According to DFT (r2SCAN), CoRuAl2 (space group P4/mmm) has a V/N of 12.4 Å³ per atom.

According to DFT (r2SCAN), Ti9Pt7N2 (space group #221) has a V/N of 14.4 Å³ per atom.

According to DFT (r2SCAN), monazite LaPO4 has a V/N of 12.9 Å³ per atom. In experiments on it, the volume is 12.66 Å³/atom (diffraction).

According to HSEsol, HfGeO4 (space group #88) has a V/N of 10.1 Å³ per atom. When it is measured, the volume is 10.34 Å³/atom (diffraction).

According to r2SCANh, Ga15AlSn7SiO40 (space group #6) has a V/N of 11.5 Å³ per atom.

According to DFT (r2SCAN), La6Rh5 (space group #38) has a V/N of 25.9 Å³ per atom.

According to DFT (r2SCAN), LaWO4Cl (space group P21/c) has a V/N of 16.9 Å³ per atom.

According to r2SCAN+rVV10, HgAl2SiAs4 (space group #121) has a V/N of 23.1 Å³ per atom.

At the DFT (r2SCAN) level, Tm6Ni16Si7 (space group #225) shows a V/N of 13.4 Å³ per atom.

At the r2SCAN+rVV10 level, AlPoI (space group #31) shows a V/N of 37.2 Å³ per atom.

At the DFT (r2SCAN) level, Zn2Ga2S5 (space group #1) shows a V/N of 20.9 Å³ per atom.

According to HSE06+D3, As15Te2S16Br15 (space group #1) has a V/N of 24.4 Å³ per atom.

According to r2SCAN+rVV10, wurtzite ZnSe (space group #186) has a V/N of 22.5 Å³ per atom. When it is measured, the volume is 22.39 Å³/atom (diffraction).

According to r2SCAN+rVV10, Rb9Sc8O16 (space group #25) has a V/N of 18.0 Å³ per atom.

At the DFT (r2SCAN) level, Ba15V32Sb2O83(SeO3)15 (space group Pm) shows a V/N of 14.1 Å³ per atom.

At the DFT (r2SCAN) level, Na3CdOF3 (space group #123) shows a V/N of 12.4 Å³ per atom.

At the DFT (r2SCAN) level, VSbO5 (space group P41212) shows a V/N of 15.5 Å³ per atom.

According to DFT (r2SCAN), La2Ni3 (space group #14) (without spin polarization) has a V/N of 19.0 Å³ per atom. Experiment gives La2Ni3 (Cmce) a volume of 19.68 Å³/atom (diffraction).

At the r2SCAN+rVV10 level, Ba5(BO3)3Br (space group #62) shows a V/N of 16.7 Å³ per atom.

At the DFT (r2SCAN) level, Zr57O23 (space group #150) shows a V/N of 17.1 Å³ per atom.

According to DFT (r2SCAN), Ti3C2Sb2 (space group #166) has a V/N of 16.4 Å³ per atom.

According to r2SCAN+D4, LuCl2 (space group P63/mmc) has a V/N of 24.3 Å³ per atom.

According to DFT (r2SCAN), Sc4Sn3O12 (space group #2) has a V/N of 11.6 Å³ per atom.

At the r2SCAN+rVV10 level, Nb2TeSe3I4 (space group P-1) shows a V/N of 30.9 Å³ per atom.

At the r2SCAN+rVV10 level, NiAuBi3 (space group #186) shows a V/N of 24.4 Å³ per atom.

At the hybrid DFT (HSE06) level, LiSr2IrO6 (space group I4/m) shows a V/N of 12.2 Å³ per atom.

According to hybrid DFT (HSE06), Zn8P2SeS3Br2 (space group #1) has a V/N of 22.3 Å³ per atom.

At the r2SCAN+rVV10 level, Ca2MgIn2As2Te2 (space group #194) shows a V/N of 27.5 Å³ per atom.

According to DFT (r2SCAN), MnV2S3 (space group #193) has a V/N of 16.2 Å³ per atom.

According to DFT (r2SCAN), YPt2Cu7Au3 (space group #44) has a V/N of 14.7 Å³ per atom.

According to DFT (r2SCAN), Lu2Hf4Ta2C7O (space group #166) (without spin polarization) has a V/N of 12.3 Å³ per atom.

According to DFT (r2SCAN), MgIn4Sn2Te5I4 (space group #156) has a V/N of 37.8 Å³ per atom.